Simulation summary

AlSb (F-43m), (110) surface, 15.2 Å film by LAK → computed smallest direct gap 1.649 eV [experimental value: bulk AlSb (zincblende, F-43m): smallest direct gap = 2.3 eV (0 K, at zone centre)]
tetragonal copper(I) tetraiodomercurate(II), (101) surface plane, 5.6 Å thick by PBE → computed smallest direct gap 1.245 eV [experimental value: Cu2HgI4 (I-42m): band gap = 1.96 eV (film, optical measurement)]
α-PtO2 (P-3m1), sheet, 1 layer by LDA → computed smallest direct gap 2.178 eV
BN (P-6m2), sheet, 1 layer by PW91 → computed smallest direct gap 4.662 eV [experimental value: BN (hexagonal (h-BN), P63/mmc): smallest direct gap = 6.4 eV (film, 300 K, photocurrent spectroscopy)]
stishovite (SiO2) (P42/mnm), (100) surface, 8.4 Å film by HSE06@PBE → computed smallest direct gap 6.546 eV [experimental value: bulk SiO2 (P42/mnm): optical gap = 8.75 eV (single crystal, 290 K, optical absorption threshold)]
GaAlB<sub>2</sub>N<sub>4</sub> (010) surface (#8), 5.7 Å thick by PBE+D3(BJ) → computed smallest direct gap 2.543 eV
Hf<sub>3</sub>S<sub>4</sub>Se<sub>2</sub> (#8), two-dimensional crystal, 1 ML by HSE06@PBE → computed smallest direct gap 1.887 eV
yttrium niobate (001) surface (#13), 10.5 Å thick by PBE0@PBE → computed smallest direct gap 6.341 eV [experimental value: bulk YNbO4 (monoclinic fergusonite, C2/c): band gap = 4.56 eV (powder, 300 K, diffuse reflectance)]
WSeTe (#58), two-dimensional crystal, 2-layer by HSE06@PBE → computed smallest direct gap 1.607 eV
KYS2 (R-3m) by HSE06 → computed smallest direct gap 4.097 eV
CdZnSSe (#156) by PBE0@PBE → computed smallest direct gap 2.934 eV [experimental value: Cd0.5Zn0.5S0.5Se0.5 (wurtzite, P63mc): band gap = 2.45 eV (film, 300 K, optical transmission)]
RbSbF6 (R-3), (11-20) surface, 7.7 Å film by HSEsol → computed smallest direct gap 7.727 eV
CdZnSe<sub>2</sub> (#156) by PBEsol → computed smallest direct gap 0.643 eV [experimental value: CdZnSe2 (alloy, F-43m): band gap = 2.1 eV (experimental value quoted from Adachi's 2009 compilation)]
corundum-type indium oxide (0001) surface (#167), 9.7 Å thick by HSE06@PBE → computed smallest direct gap 2.801 eV [experimental value: bulk In2O3 (Ia-3): band gap = 2.7 eV]
Cd<sub>3</sub>SeTe<sub>2</sub> (11-20) surface (#156), 4.5 Å thick by PBE → computed smallest direct gap 2.208 eV
Cs<sub>2</sub>FI (100) surface (#127), 8.7 Å thick by HSE06 → computed smallest direct gap 3.256 eV